AlSeCl (space group C2/m) | r2SCAN+rVV10 | atomic volume 26.0 Å³/atom
Zr4CrBi2 (space group I4/mcm) | r2SCAN | atomic volume 24.3 Å³/atom
K3NaTe4 (space group Immm) | r2SCAN+rVV10 | atomic volume 40.2 Å³/atom
Ti2RhCu3 (space group Fddd) | r2SCAN | atomic volume 13.5 Å³/atom
Ti3Tc2Ag (space group P4/mmm) | r2SCAN | atomic volume 15.6 Å³/atom
Ba4Sb6O19 (space group I23) | r2SCAN | atomic volume 15.1 Å³/atom
ZrCo2Ga3 (space group P6/mmm) | r2SCAN | atomic volume 14.3 Å³/atom
Cr3FeB2 (space group Fmm2) | r2SCAN | atomic volume 9.2 Å³/atom
Zr2GaSb (space group P21/m) | r2SCAN | atomic volume 20.9 Å³/atom
Rb3AsS4 (space group I-43m) | r2SCAN+rVV10 | atomic volume 30.7 Å³/atom
Hf4SnSb7 (space group Pm) | r2SCAN | atomic volume 23.8 Å³/atom
DyNi4Si (space group Cmmm) | r2SCAN | atomic volume 13.2 Å³/atom
C6H20CuN4O6 (space group P-1) | r2SCAN+rVV10 | atomic volume 8.0 Å³/atom [observed: volume 8.40 Å³/atom (167 K, diffraction)]
Au2AgSn (space group Pmmn) | r2SCAN | atomic volume 19.0 Å³/atom
BaCoSn3 (space group I4mm) | r2SCAN | atomic volume 25.4 Å³/atom
K3Pr2AcS6 (space group C2/m) | r2SCAN+rVV10 | atomic volume 28.9 Å³/atom
Ca2Pd5As2 (space group P4/mmm) | r2SCAN | atomic volume 18.0 Å³/atom
K3NaSn3Se8 (space group P4/nbm) | r2SCAN+rVV10 | atomic volume 30.0 Å³/atom
TmFe4Ge2 (space group Pnnm) | r2SCAN | atomic volume 14.8 Å³/atom
Fe15ZnAl4 (space group P4/mmm) | r2SCAN | atomic volume 12.1 Å³/atom
NiRu4Ir4 (space group I4/mmm) | r2SCAN | atomic volume 13.6 Å³/atom
Cu3MoTe4 (space group P-43m) | r2SCAN+rVV10 | atomic volume 25.3 Å³/atom
Y6CoRh (space group Pmn21) | r2SCAN | atomic volume 26.8 Å³/atom
PrYb3S6 (space group P21/m) | r2SCAN+rVV10 | atomic volume 22.9 Å³/atom